Calculations on Ni3Ga (Pm-3m) with r2SCAN+rVV10 yield a calculated band gap Eg of 0.0 eV. When Ni3Ga (Pm-3m) is measured, the band gap is 0 eV (Cu3Au type, a metal, no gap). With r2SCAN, we obtain for Pb2Rh3Sr (P6mm, hexagonal) a calculated band gap Eg of 0.0 eV. With HSE06, we obtain for MoSr3O6 (P2_1/c, monoclinic) a calculated band gap Eg of 3.7 eV. With r2SCAN, we obtain for GaBeAsTe (P1, triclinic) a calculated band gap Eg of 1.8 eV. With r2SCAN+U, we obtain for TiFe3Ba4O12 (Im-3, cubic) a calculated band gap Eg of 0.1 eV. Calculations on HfCdN2 (P3m1, trigonal) with DD-r2SCANH with spin-orbit coupling yield a calculated band gap Eg of 2.2 eV. With HSE06, we obtain for BiIr2AsS2 (P21) a calculated band gap Eg of 1.6 eV. Calculations on bismuth telluroiodide (P3m1, trigonal) with rev-vdW-DF2 yield a calculated band gap Eg of 1.1 eV. As measured, BiTeI (P3m1) has a band gap of 0.38 eV (trigonal layered ambient-pressure phase). With r2SCAN, we obtain for OsLa4I5 (C2/m, monoclinic) a calculated band gap Eg of 0.0 eV. With HSE06, we obtain for AlLi3Rb2O4 (Ibam, orthorhombic) a calculated band gap Eg of 5.7 eV. With r2SCAN+U, we obtain for Mn4O7 (R-3, rhombohedral) a calculated band gap Eg of 2.0 eV. Calculations on AlTlRb2F6 (Fm-3m, cubic) with HSE06 yield a calculated band gap Eg of 6.5 eV.